Calculations on MgZnSi$_2$P$_4$ (I$\bar{4}$) with DFT (PBEsol) yield an electron effective mass of 0.33 m0.
With r2SCAN meta-GGA, we obtain for NbW2B6 (R-3m) a density of 10.86 g cm⁻³, a mean distance to the closest neighbouring atom of 1.948 Å, an a of 5.301 Å, a unit cell dimension c of 9.902 Å, an average nearest-neighbor distance around Nb (CN = 12) of 2.428 Å and an average nearest-neighbor distance around W (CN = 12) of 2.416 Å.
Calculations on CsZnBiF$_6$ (P312) (biaxial ε$_∥$ = -1.5%, (10$\bar{1}$0) plane) with r2SCAN meta-GGA yield an E$_{strained}$ − E$_{unstrained}$ of 0.648 meV atom⁻¹ and an avg. in-plane stress (+ = tension) of -0.337 GPa.
Calculations on zirconia (ZrO$_2$) (P4$_2$/nmc) with r2SCAN meta-GGA (remark: doubtful) yield a lattice thermal conductivity κ$_⊥$ (normal to c) at 300 K of 5.956 W/(m·K). When ZrO2 (P42/nmc) is measured, the thermal conductivity is 2.5 W/(m K) (tetragonal, ceramic, 293 K, Y2O3-stabilised (Y-TZP)).
With HSE06 hybrid DFT, we obtain for Mg$_2$Cd$_4$S$_5$Se (Pmm2) a volume of 19.9 Å³/atom.
With r2SCAN meta-GGA, we obtain for AlNbO4 (I41md) a lowest optical phonon frequency at Γ (imaginary shown as negative) of 76.39 cm-1, an orientation-averaged phonon thermal conductivity at 300 K of 6.906 W/(m·K), a lattice thermal conductivity κ$_⊥$ (normal to c) at 300 K of 7.155 W/(m·K), a phonon thermal conductivity along the c-axis at 300 K of 6.407 W/(m·K) and an average lattice thermal conductivity of the isotopically pure crystal at 300 K of 6.907 W/(m·K). Experiment gives AlNbO4 (C2/m) a thermal conductivity of 2 W/(m K) (polycrystal, 90.6% dense, 298 K, laser flash with DSC heat capacity).
With r2SCAN+rVV10, we obtain for Ta2NbSe6H3 (Cm) a harmonic average of the effective mass of holes over crystal directions of 0.888 m0.
With DFT (PBEsol), we obtain for ordered ZnS0.25Se0.25Te0.5 (#111) a Debye temperature from elastic constants of 257.1 K.
With PBEsol+U, we obtain for BeZnCd$_2$SeTe$_3$ (Amm2) a S-wave velocity of the polycrystalline material of 1.917 km s⁻¹ and a Debye temperature from elastic constants of 211.4 K.
Calculations on SrGa$_4$O$_7$ (C2/c) (+0.75% axial strain in the [010] direction) with DFT (PBEsol) yield a lowest optical phonon frequency at Γ (imaginary shown as negative) of 71.41 cm-1, a mean clamped-ion dielectric constant of 3.382 and a long-wavelength index of refraction (isotropic average) of 1.839.
Calculations on rutile ruthenium dioxide (biaxial ε$_∥$ = +3%, (110) plane) with GFN1-xTB (tight binding) yield a lowest optical phonon frequency at Γ (imaginary shown as negative) of 111.5 cm-1.
Calculations on PdAu$_4$Sn (C2/m) (biaxial ε$_∥$ = +2.25%, (010) plane) with HSE06 hybrid DFT yield a computed E$_{gap}$ of 0.00 eV.
Calculations on monoclinic K2PbHfTe4 (No. 10) (under an applied pressure of 0.5 GPa) with HSE06 hybrid DFT yield a volume of 34.8 Å³/atom.
With TASK, we obtain for LuScSe2BrCl (Pmm2) (remark: doubtful) a harmonic average of the effective mass of holes over crystal directions of 0.674 m0.
Calculations on KScS2 (P-3m1) with DFT (PBEsol) yield an elastic constant C$_{13}$ of 23.54 GPa, an elastic constant C$_{33}$ of 110.6 GPa, an elastic constant C$_{44}$ of 25.70 GPa, a ν$_{VRH}$ of 0.252, a longitudinal acoustic velocity (polycrystalline average) of 5.852 km s⁻¹ and a S-wave velocity of the polycrystalline material of 3.372 km s⁻¹.
With PET-MAD-S 1.6+D3(BJ) (machine-learned potential), we obtain for stannite Cu$_2$HgSiTe$_4$ (+3% equibiaxial strain in (110), other strain components zero) an E$_{strained}$ − E$_{unstrained}$ of 19.14 meV atom⁻¹ and an avg. in-plane stress (+ = tension) of 3.411 GPa.
Calculations on Na$_2$PdS$_2$ (Immm) with DFT (PBEsol) (remark: doubtful) yield a static dielectric constant κ of 14.3.
With DFT (PBEsol), we obtain for PtB2O4 (C2/c) a volume of 8.9 Å³/atom.
Calculations on Ti4AlN2S (P-6m2) (on the lattice of Ti4AlC2S) with DFT (PBEsol) yield an electronic DOS in a window of about ±0.2 eV centered on the Fermi energy of 0.517 states/eV per atom.
With r2SCAN meta-GGA, we obtain for Hf$_4$Sb$_3$AsBi$_4$ (I4mm) an electronic DOS in a window of about ±0.4 eV centered on the Fermi energy of 0.271 states/eV per atom, a highest Γ-point phonon frequency of the simulation cell of 169.6 cm-1 and a mixing enthalpy with respect to P4/nmm HfAsBi and P4/nmm HfSbBi of 20.95 meV atom⁻¹.
Calculations on Cs$_2$BaZn$_2$Se$_3$S (Cm) with HSE06 hybrid DFT yield a density of 4.430 g cm⁻³, a mean distance to the closest neighbouring atom of 2.778 Å, an a of 16.97 Å, a unit cell dimension b of 4.335 Å, a unit cell dimension c of 8.957 Å and a conventional-cell β of 114.0 degrees.
Calculations on Mg$_2$Hg$_2$Se$_3$Te (R3m) (biaxial ε$_∥$ = +1%, (11$\bar{2}$0) plane) with HSE06 hybrid DFT yield a volume of 29.9 Å³/atom.
With r2SCAN meta-GGA, we obtain for monoclinic indium germanate (biaxial ε$_∥$ = +1.5%, (001) plane) a volume of 13.2 Å³/atom. In the lab, unstrained In2Ge2O7 (C2/m) shows a volume of 12.54 Å³/atom (diffraction).
Calculations on Ag$_5$Y (P4/mmm) (fixed Mg$_5$Y cell) with r2SCAN meta-GGA yield an electronic DOS in a window of about ±0.2 eV centered on the Fermi energy of 0.459 states/eV per atom, a direction-averaged Drude plasma frequency of 4.868 eV, a ħω_p,ab of 4.711 eV, an intraband plasma frequency ω$_p$ (E ∥ c) of 5.167 eV, a ρ$_{0λ}$ averaged over transport directions of 16.07 10⁻¹⁶ Ω m² and a resistivity–mean free path product in the basal plane of 16.64 10⁻¹⁶ Ω m².